{"formula": "Ta4Nb", "sg": "P-1", "xc": "r²SCAN", "volume per atom [Å³ per atom]": 18.1}
{"formula": "GaV3C2", "sg": "P63/mmc, hexagonal", "xc": "PBEsol", "lowest Γ-point phonon frequency excluding acoustic modes (imaginary reported as negative) [1/cm]": 83.90, "phonon resistivity ρph perpendicular to c at T = 300 K [uOhm cm]": 17.82, "phonon-limited resistivity along the c axis at 300 K [uOhm cm]": 68.53, "total EPC strength λ": 0.284, "electron mean free path λ (300 K) [nm]": 6.093}
{"formula": "SnGeS4", "sg": "P21, monoclinic", "xc": "r2SCAN+SOC", "volume per atom [Å³ per atom]": 27.4}
{"formula": "NbNiB", "sg": "P-62m", "xc": "MACE-MPA-0 (machine-learned potential)", "remark": "without LO-TO splitting", "highest-frequency Γ mode without LO–TO splitting [1/cm]": 427}
{"formula": "GaMn2AgTe4", "sg": "I-42m, tetragonal", "xc": "PBEsol", "remark": "not the ground state", "net magnetization [μ_B/atom]": 1.22}
{"formula": "Sn2HfS2Se4", "sg": "P3m1, trigonal", "xc": "rSCAN", "remark": "doubtful: it includes the strain energy of another functional's geometry", "formation energy per atom [eV/atom]": -0.81}
{"formula": "zincblende SiGe", "case": "-1% biaxial strain parallel to (110)", "xc": "SevenNet-0 (machine-learned potential)", "E(ε) − E(0) [meV atom⁻¹]": 1.729, "⟨σ∥⟩ (tension positive) [GPa]": -1.283}
{"formula": "In2Sc2N", "sg": "R-3m, rhombohedral", "xc": "r²SCAN", "ρ0λ along c [10⁻¹⁶ Ω m²]": 38.35}
{"formula": "PbSr4Te5", "sg": "I4/m, tetragonal", "xc": "GLLB-SC", "calculated energy band gap [eV]": 3.16}
{"formula": "Cu3Au-type SnNi3", "case": "-1.5% biaxial strain parallel to (001)", "xc": "PET-MAD-S 1.6 (machine-learned potential)", "lowest Γ-point phonon frequency excluding acoustic modes (imaginary reported as negative) [1/cm]": 149.8}
{"formula": "SrCaSi", "sg": "F-43m, cubic", "xc": "PET-MAD-S 1.6+D3(BJ) (machine-learned potential)", "volume per atom [Å³ per atom]": 33.1, "lab value": "SrCaSi (Pnma): volume 30.63 Å³/atom (diffraction)"}
{"formula": "Zr4CN3", "sg": "Pm, monoclinic", "xc": "MACE-MPA-0 (machine-learned potential)", "formation energy per atom [eV/atom]": -1.22}